{"formula": "trigonal Li3Mg2ZnAs3", "sg": "P3m1, trigonal", "xc": "r²SCAN", "cell volume per atom [Å³/atom]": 19}
{"formula": "orthorhombic LaSiSb", "sg": "Cmcm, orthorhombic", "xc": "r²SCAN", "cell volume per atom [Å³/atom]": 27}
{"formula": "monoclinic TiNb2O", "sg": "C2, monoclinic", "xc": "r2SCAN+rVV10", "cell volume per atom [Å³/atom]": 14}
{"formula": "tetragonal Sc3TiRh4AsTe3", "sg": "P-42m, tetragonal", "xc": "r2SCAN+rVV10", "cell volume per atom [Å³/atom]": 19}
{"formula": "hcp gold", "sg": "P63/mmc, hexagonal", "experiment": "volume 17.77 Å³/atom (diffraction)", "xc": "r²SCAN", "cell volume per atom [Å³/atom]": 18}
{"formula": "monoclinic LaPd3Au9", "sg": "C2/m, monoclinic", "xc": "r²SCAN", "cell volume per atom [Å³/atom]": 19}
{"formula": "hexagonal ThOs2", "sg": "P63/mmc, hexagonal", "experiment": "ThOs2 (Fd-3m): volume 19.13 Å³/atom (diffraction)", "xc": "r²SCAN", "cell volume per atom [Å³/atom]": 19}
{"formula": "rhombohedral CrMoO3", "sg": "R3c, rhombohedral", "xc": "r2SCAN+U", "cell volume per atom [Å³/atom]": 11}
{"formula": "monoclinic Pm2GeO5", "sg": "P21/c, monoclinic", "xc": "r²SCAN", "cell volume per atom [Å³/atom]": 14}
{"formula": "trigonal ZnBe2V2O8", "sg": "P-3, trigonal", "xc": "r²SCAN", "cell volume per atom [Å³/atom]": 11}
{"formula": "orthorhombic PtVF8", "sg": "Pmna, orthorhombic", "xc": "r2SCAN+U+rVV10", "cell volume per atom [Å³/atom]": 12}
{"formula": "wurtz-kesterite Ag2ZnSiS4", "xc": "r2SCAN+rVV10", "cell volume per atom [Å³/atom]": 21}
{"formula": "tetragonal Ta8O", "sg": "I4/mmm, tetragonal", "xc": "r²SCAN", "cell volume per atom [Å³/atom]": 17}
{"formula": "rhombohedral TiNb2Te6", "sg": "R-3, rhombohedral", "xc": "vdW-DF-cx", "cell volume per atom [Å³/atom]": 26}
{"formula": "rhombohedral Zn2GaAl", "sg": "R-3m, rhombohedral", "xc": "r2SCAN+rVV10", "cell volume per atom [Å³/atom]": 15}
{"formula": "trigonal Sb(BO3)(TeO3)", "sg": "P3, trigonal", "xc": "r2SCAN+rVV10", "cell volume per atom [Å³/atom]": 12}